Simulation summary

Compound  Space group  Case  observed  Theory  Remark  Result
tetragonal Mn2Ga3  No. 83  -  -  r²SCAN+DMFT at 600 K with a fixed double counting, paramagnetic  -  DMFT spectral gap in the paramagnetic state 0.0 eV; maximum DMFT instantaneous local moment √⟨m_z²⟩ 3.15 Bohr magnetons; max. long-lived local moment m_z (DMFT, PM phase) 2.80 Bohr magnetons
cubic TiVW2  No. 225  -  -  r²SCAN+DMFT at 600 K with a fixed double counting, paramagnetic  -  DMFT spectral gap in the paramagnetic state 0.0 eV; mass renormalisation factor within DMFT 1.08; DMFT instantaneous local magnetic moment 1.752 Bohr magnetons; long-time local moment from DMFT 0.13 Bohr magnetons
tetragonal Sc4FeAl3  No. 123  -  -  r²SCAN+DMFT at 600 K with a fixed double counting, paramagnetic  -  DMFT spectral gap in the paramagnetic state 0.0 eV; mass renormalisation factor within DMFT 1.03; γ per formula unit (DMFT) 6.9 mJ/(mol K²); maximum DMFT instantaneous local moment √⟨m_z²⟩ 1.58 Bohr magnetons; max. long-lived local moment m_z (DMFT, PM phase) 0.06 Bohr magnetons
Ti2Cr4Si5  Ibam  -  -  r²SCAN+DMFT at 600 K with a fixed double counting, paramagnetic  -  DMFT spectral gap in the paramagnetic state 0.0 eV; mass renormalisation factor within DMFT 1.27; γ per formula unit (DMFT) 18.3 mJ/(mol K²); maximum DMFT instantaneous local moment √⟨m_z²⟩ 1.93 Bohr magnetons; max. long-lived local moment m_z (DMFT, PM phase) 0.30 Bohr magnetons
tetragonal MnPt (platinum manganese)  No. 123  -  band gap = 0 eV (metallic, no gap)  PBEsol+DMFT at 600 K with a fixed double counting, paramagnetic  -  DMFT spectral gap in the paramagnetic state 0.0 eV; maximum DMFT instantaneous local moment √⟨m_z²⟩ 4.03 Bohr magnetons; max. long-lived local moment m_z (DMFT, PM phase) 3.93 Bohr magnetons
Y4Co3Cu  Pmm2  -  -  r²SCAN+DMFT at 600 K with a fixed double counting, paramagnetic  -  DMFT spectral gap in the paramagnetic state 0.0 eV; mass renormalisation factor within DMFT 1.24; γ per formula unit (DMFT) 29.6 mJ/(mol K²); maximum DMFT instantaneous local moment √⟨m_z²⟩ 1.42 Bohr magnetons; max. long-lived local moment m_z (DMFT, PM phase) 0.25 Bohr magnetons
Mn3CoGe4  R3  double counting: fixed, bands: r2scan, kelvin: 600  -  r²SCAN+DMFT at 600 K with a fixed double counting, paramagnetic  -  DMFT spectral gap in the paramagnetic state 0.0 eV; long-time local moment from DMFT 1.43 Bohr magnetons; maximum DMFT instantaneous local moment √⟨m_z²⟩ 2.39 Bohr magnetons
rhombohedral Ti8C5  No. 166  -  -  PBEsol+DMFT at 600 K with a fixed double counting, paramagnetic  -  DMFT spectral gap in the paramagnetic state 0.0 eV; mass renormalisation factor within DMFT 1.10; γ per formula unit (DMFT) 6.9 mJ/(mol K²); maximum DMFT instantaneous local moment √⟨m_z²⟩ 1.56 Bohr magnetons; max. long-lived local moment m_z (DMFT, PM phase) 0.10 Bohr magnetons
Zr2Ti2N3  R-3m  double counting: following, bands: r2scan, kelvin: 600  -  r²SCAN+DMFT at 600 K, paramagnetic  -  DMFT spectral gap in the paramagnetic state 0.0 eV; mass renormalisation factor within DMFT 1.11; γ per formula unit (DMFT) 7.7 mJ/(mol K²); long-time local moment from DMFT 0.09 Bohr magnetons; DMFT instantaneous local magnetic moment 1.484 Bohr magnetons
Ti5GeSi2  I4/mcm  -  -  r²SCAN+DMFT at 600 K with a fixed double counting, paramagnetic  -  DMFT spectral gap in the paramagnetic state 0.0 eV; mass renormalisation factor within DMFT 1.22; γ per formula unit (DMFT) 22.5 mJ/(mol K²); maximum DMFT instantaneous local moment √⟨m_z²⟩ 1.62 Bohr magnetons; max. long-lived local moment m_z (DMFT, PM phase) 0.20 Bohr magnetons
tetragonal NiRh  No. 123  double counting: fixed, kelvin: 600  -  r²SCAN+DMFT at 600 K with a fixed double counting, paramagnetic  -  DMFT spectral gap in the paramagnetic state 0.0 eV; mass renormalisation factor within DMFT 1.40
hexagonal Ti2ZnN  No. 194  double counting: following, bands: r2scan, kelvin: 600  -  r²SCAN+DMFT at 600 K, paramagnetic  -  DMFT spectral gap in the paramagnetic state 0.0 eV; mass renormalisation factor within DMFT 1.14; γ per formula unit (DMFT) 4.4 mJ/(mol K²); long-time local moment from DMFT 0.06 Bohr magnetons; DMFT instantaneous local magnetic moment 1.543 Bohr magnetons
orthorhombic KBaMn4P4  No. 65  -  -  r²SCAN+DMFT at 600 K with a fixed double counting, paramagnetic  -  DMFT spectral gap in the paramagnetic state 0.0 eV; maximum DMFT instantaneous local moment √⟨m_z²⟩ 3.07 Bohr magnetons; long-time local moment from DMFT 2.63 Bohr magnetons
infinite-layer CaCuO2  -  u: 14.0, double counting: fixed, bands: pbesol, kelvin: 600  CaCuO2 (P4/mmm): band gap = 1.5 eV  PBEsol+DMFT at 600 K with U = 14 eV and a fixed double counting, paramagnetic  -  DMFT spectral gap in the paramagnetic state 0.0 eV; mass renormalisation factor within DMFT 3.69; γ per formula unit (DMFT) 7.0 mJ/(mol K²); max. long-lived local moment m_z (DMFT, PM phase) 0.39 Bohr magnetons; maximum DMFT instantaneous local moment √⟨m_z²⟩ 0.83 Bohr magnetons
orthorhombic Mg2MnGa3  No. 63  -  -  PBEsol+DMFT at 600 K with a fixed double counting, paramagnetic  -  DMFT spectral gap in the paramagnetic state 0.0 eV; maximum DMFT instantaneous local moment √⟨m_z²⟩ 2.68 Bohr magnetons; max. long-lived local moment m_z (DMFT, PM phase) 2.02 Bohr magnetons
cubic perovskite strontium ferrate(IV)  -  u: 5.0, double counting: following, bands: pbesol, kelvin: 600  SrFeO3 (Pm-3m): band gap = 0.0 eV (film, ellipsometry)  PBEsol+DMFT at 600 K with U = 5 eV, paramagnetic  -  DMFT spectral gap in the paramagnetic state 0.0 eV; max. long-lived local moment m_z (DMFT, PM phase) 3.61 Bohr magnetons; maximum DMFT instantaneous local moment √⟨m_z²⟩ 3.78 Bohr magnetons
orthorhombic Ti3W2MoB4  No. 38  -  -  PBEsol+DMFT at 600 K with a fixed double counting, paramagnetic  -  DMFT spectral gap in the paramagnetic state 0.0 eV; mass renormalisation factor within DMFT 1.09; γ per formula unit (DMFT) 8.5 mJ/(mol K²); DMFT instantaneous local magnetic moment 1.718 Bohr magnetons; long-time local moment from DMFT 0.09 Bohr magnetons
Ti3NbC4  Cmmm  -  -  r²SCAN+DMFT at 600 K with a fixed double counting, paramagnetic  -  DMFT spectral gap in the paramagnetic state 0.0 eV; mass renormalisation factor within DMFT 1.06; γ per formula unit (DMFT) 4.2 mJ/(mol K²); maximum DMFT instantaneous local moment √⟨m_z²⟩ 1.63 Bohr magnetons; max. long-lived local moment m_z (DMFT, PM phase) 0.05 Bohr magnetons
rhombohedral Fe3CoGa  No. 166  double counting: fixed, bands: r2scan, kelvin: 600  -  r²SCAN+DMFT at 600 K with a fixed double counting, paramagnetic  -  DMFT spectral gap in the paramagnetic state 0.0 eV; max. long-lived local moment m_z (DMFT, PM phase) 2.55 Bohr magnetons; maximum DMFT instantaneous local moment √⟨m_z²⟩ 2.76 Bohr magnetons
hexagonal TiFeGe  No. 189  -  -  PBEsol+DMFT at 600 K with a fixed double counting, paramagnetic  -  DMFT spectral gap in the paramagnetic state 0.0 eV; mass renormalisation factor within DMFT 2.52; γ per formula unit (DMFT) 21.9 mJ/(mol K²); maximum DMFT instantaneous local moment √⟨m_z²⟩ 1.96 Bohr magnetons; max. long-lived local moment m_z (DMFT, PM phase) 1.00 Bohr magnetons
orthorhombic NbCrAl  No. 38  -  -  PBEsol+DMFT at 600 K with a fixed double counting, paramagnetic  -  DMFT spectral gap in the paramagnetic state 0.0 eV; mass renormalisation factor within DMFT 1.60; γ per formula unit (DMFT) 8.4 mJ/(mol K²); maximum DMFT instantaneous local moment √⟨m_z²⟩ 2.61 Bohr magnetons; max. long-lived local moment m_z (DMFT, PM phase) 1.70 Bohr magnetons
orthorhombic W3MnB3  No. 63  -  -  r²SCAN+DMFT at 600 K with a fixed double counting, paramagnetic  -  DMFT spectral gap in the paramagnetic state 0.0 eV; maximum DMFT instantaneous local moment √⟨m_z²⟩ 1.98 Bohr magnetons; max. long-lived local moment m_z (DMFT, PM phase) 0.70 Bohr magnetons
tetragonal TmCoIn5  No. 123  -  -  PBEsol+DMFT at 600 K with a fixed double counting, paramagnetic  4f levels left out; 4f moments left out  DMFT spectral gap in the paramagnetic state 0.0 eV; mass renormalisation factor within DMFT 1.17; γ per formula unit (DMFT) 6.8 mJ/(mol K²); maximum DMFT instantaneous local moment √⟨m_z²⟩ 1.37 Bohr magnetons; max. long-lived local moment m_z (DMFT, PM phase) 0.14 Bohr magnetons
cubic Co2FeGa  No. 225  -  band gap = 0 eV (metallic, no gap)  PBEsol+DMFT at 600 K with a fixed double counting, paramagnetic  -  DMFT spectral gap in the paramagnetic state 0.0 eV; maximum DMFT instantaneous local moment √⟨m_z²⟩ 2.80 Bohr magnetons; max. long-lived local moment m_z (DMFT, PM phase) 2.60 Bohr magnetons